DFT results

crystal & space group & expt. & theory & remark & result \\
\hline
Cmcm TaB(001) on R-3m Ca2PI(0001) & - & - & r2SCAN+rVV10 & - & closest atomic contact across the interface 2.83 Å; potential step due to the interface dipole 0.234 eV \\
WSeTe/MoS$_{2}$ heterobilayer & - & - & r2SCAN+rVV10 & - & E$_{b}$ 18.0 meV/Å^2; interface spacing 3.65 Å; interface dipole barrier -0.140 eV \\
Pnma LaGaO$_{3}$(001)/F$\bar{4}$3m AlSb(110) interface & - & - & r2SCAN+rVV10 & - & separation work 1.25 J m⁻²; closest atomic contact across the interface 1.76 Å; potential step due to the interface dipole -0.691 eV \\
Pm$\bar{3}$m VIr$_{3}$(111)/R$\bar{3}$m Sr$_{3}$P$_{2}$O$_{8}$(0001) interface & - & - & r2SCAN+rVV10 & - & closest atomic contact across the interface 2.24 Å; potential step due to the interface dipole 3.96 eV \\
YGa$_{3}$ & No. 194 & - & r²SCAN & - & r²SCAN adhesion energy per unit area on magnesium (0001) 1.68 J m⁻²; γ$_{int}$ with Mg(0001) (r2SCAN) 0.10 J m⁻²; ratio of work of adhesion to work of cohesion for the interface with Mg(0001) (DFT-r2SCAN) 1.376 \\
film of Fm$\bar{3}$m NdSe(100) on P4mm PbTiO$_{3}$(210) & - & - & r2SCAN+rVV10 with HSE06 band edges & this method failed a lab check: a barrier's change between two metals on one substrate; 4f levels left out & electron Schottky barrier 0.0851 eV; hole Schottky barrier 2.77 eV \\
Cmcm BaCu$_{4}$S$_{3}$(011)/Pm$\bar{3}$m BaSnO$_{3}$(110) interface & - & - & r2SCAN+rVV10 & - & separation work 1.29 J m⁻²; closest atomic contact across the interface 1.83 Å; potential step due to the interface dipole 0.136 eV \\
P6$_{3}$/mmc AgCoO$_{2}$(10$\bar{1}$0)/Pm$\bar{3}$m BaSnO$_{3}$(110) interface & - & - & r2SCAN+rVV10 & - & separation work 1.09 J m⁻²; closest atomic contact across the interface 1.95 Å; potential step due to the interface dipole 0.339 eV \\
MgCl2 on SnS2 & - & - & HSE06 with r2SCAN's spin-orbit shift & - & calculated energy gap of SnS$_{2}$ 2.46 eV; calculated energy gap of MgCl$_{2}$ 7.44 eV \\
Pnnm In$_{4}$Se$_{3}$(010)/R$\bar{3}$ Ba$_{2}$BiSbO$_{6}$(10$\bar{1}$4) interface & - & - & r2SCAN+rVV10 & - & separation work 0.367 J m⁻²; closest atomic contact across the interface 2.19 Å; potential step due to the interface dipole 0.206 eV \\
Fm$\bar{3}$m CsF(100)/Fm$\bar{3}$m SrS(100) interface & - & - & r2SCAN+rVV10 & - & separation work 0.610 J m⁻²; closest atomic contact across the interface 2.64 Å; potential step due to the interface dipole -2.31 eV \\
Fd$\bar{3}$m LaRh$_{2}$(100)/C222$_{1}$ Y$_{3}$TaO$_{7}$(010) interface & - & - & r2SCAN+rVV10 & this method failed a lab check: work of separation & separation work 1.91 J m⁻² \\
P4/mmm K2PtCl4(001) on P21/c TaON(100) & - & - & r2SCAN+rVV10 & - & separation work 0.217 J m⁻²; closest atomic contact across the interface 2.71 Å; potential step due to the interface dipole -1.20 eV \\
TiN(001) on Sc2O3(110) (bixbyite structure) & - & - & r2SCAN+rVV10 & this method failed a lab check: a work of adhesion's change between two substrates & θ$_{c}$ 95.7 degrees \\
Fm-3m Cu(100) on P-4m2 InGaP2(001) [zincblende (100)] & - & - & r2SCAN+rVV10 & - & closest atomic contact across the interface 2.28 Å; potential step due to the interface dipole -0.00930 eV \\
MoTeS/MoSSe heterobilayer & - & - & r2SCAN+rVV10 & - & E$_{b}$ 17.8 meV/Å^2; interface spacing 3.44 Å; interface dipole barrier 0.106 eV \\
Fm-3m Au(111) on Pnma NdRhO3(100) & - & - & r2SCAN+rVV10 with HSE06 band edges & this method failed a lab check: a barrier's change between two metals on one substrate; 4f levels left out & electron Schottky barrier 1.22 eV; hole Schottky barrier 1.04 eV \\
delta′-SrSiO$_{3}$ & - & SrSiO3 (C2/c): volume 14.87 Å³/atom (293 K, diffraction) & r²SCAN & - & volume per atom 14 A^3/atom \\
Fm-3m ScS(100) on P-4m2 AlGaAs2(001) [zincblende (100)] & - & - & r2SCAN+rVV10 & - & closest atomic contact across the interface 2.73 Å; potential step due to the interface dipole -1.39 eV \\
FeSi-type ZrSb & - & - & r²SCAN & - & compression modulus 110 GPa \\
F$\bar{4}$3m ErAuSn(110)/Fd$\bar{3}$m Si(110) interface & - & - & r2SCAN+rVV10 & - & separation work 2.22 J m⁻²; closest atomic contact across the interface 2.47 Å; potential step due to the interface dipole -1.05 eV \\
P$\bar{3}$m1 SrMg$_{2}$Sb$_{2}$(0001)/Aea2 Si$_{2}$CN$_{4}$(100) interface & - & - & r2SCAN+rVV10 & - & separation work 1.05 J m⁻²; closest atomic contact across the interface 1.98 Å; potential step due to the interface dipole -1.08 eV \\
I4/mmm Th2N2Te(101) on F-43m GaAs(111)B & - & - & r2SCAN+rVV10 & - & separation work 1.35 J m⁻²; closest atomic contact across the interface 1.89 Å; potential step due to the interface dipole -2.65 eV \\
Pm-3m LaB6(111) on R-3m Sb2Te3(0001) & - & - & r2SCAN+rVV10 & this method failed a lab check: work of separation & separation work 0.451 J m⁻² \\
Fm$\bar{3}$m Cu(100)/C2/c Y$_{2}$GeO$_{5}$(110) interface & - & - & r2SCAN+rVV10 & - & closest atomic contact across the interface 2.03 Å; potential step due to the interface dipole -0.0615 eV \\
P42/mnm Ti2N(210) on Im-3m W(110), fit 2 & - & - & r2SCAN+rVV10 & - & separation work 4.42 J m⁻²; closest atomic contact across the interface 2.20 Å; ΔΦ (Ti$_{2}$N relative to W) -1.06 eV \\
P-62m Pd2Ge(10-10) on F-43m BP(110) & - & - & r2SCAN+rVV10 & - & closest atomic contact across the interface 2.10 Å; potential step due to the interface dipole -0.677 eV \\
Fddd BaAu$_{2}$P$_{4}$(011) on top of P6$_{3}$/mmc WSe$_{2}$(0001) & - & - & r2SCAN+rVV10 with HSE06 band edges & - & valence band offset (BaAu$_{2}$P$_{4}$ relative to WSe$_{2}$) 0.444 eV; conduction band offset (BaAu$_{2}$P$_{4}$ relative to WSe$_{2}$) -0.205 eV \\
C2/m ZnV$_{2}$O$_{6}$(10$\bar{1}$) on top of Fm$\bar{3}$m LiCl(100) & - & - & r2SCAN+rVV10 with HSE06 band edges & - & valence band offset (ZnV$_{2}$O$_{6}$ relative to LiCl) -0.0125 eV; conduction band offset (ZnV$_{2}$O$_{6}$ relative to LiCl) -4.32 eV \\
P4/nmm TaMoN(001)/P$\bar{6}$m2 WC(10$\bar{1}$0) interface & - & - & r2SCAN+rVV10 & - & separation work 2.44 J m⁻²; closest atomic contact across the interface 2.08 Å; ΔΦ (TaMoN relative to WC) -2.83 eV \\
Cmcm YGe(111)/P6$_{3}$/mmc TaS$_{2}$(0001) interface & - & - & r2SCAN+rVV10 & - & separation work 1.61 J m⁻²; closest atomic contact across the interface 2.34 Å; ΔΦ (YGe relative to TaS$_{2}$) -2.37 eV \\
C2/m As$_{2}$Te$_{3}$(100) on top of Fm$\bar{3}$m NaCl(100) & - & - & r2SCAN+rVV10 with HSE06 band edges & - & valence band offset (As$_{2}$Te$_{3}$ relative to NaCl) 2.71 eV; conduction band offset (As$_{2}$Te$_{3}$ relative to NaCl) -3.31 eV \\